Computed values

Q: What does HSE06 give for wurtzite CdTe (P63mc)?
A: The theoretical VBM–CBM gap is 1.60 eV.
When CdTe (P63mc) is measured, the band gap is 1.47 eV (film, UV-Vis absorption).

Q: What does PET-MAD-S 1.6 (machine-learned potential) give for NbMoWPt2Si6 (P1) (P1 order with 100% unlike pairs)?
A: The modulus of rigidity (Hill average) is 78.99 GPa, the modulus of elasticity (Hill average) is 206.3 GPa, the highest phonon frequency at q = 0 for the cell used in the calculation is 425.6 cm⁻¹, the ΔE relative to the Cm configuration is -7.422 meV per atom, the Hill-averaged Poisson ratio is 0.306 and the speed of sound (longitudinal, polycrystalline) is 5.394 km/s.

Task: estimate the LDA result for ZrTaNi2Au2Al2 (P3m1).
Answer: heat of formation -0.49 eV per atom

Q: What does PBEsol give for Cd₆MnTe₇ (R3m, No. 160)?
A: The maximum site-projected spin moment is 4.266 μB.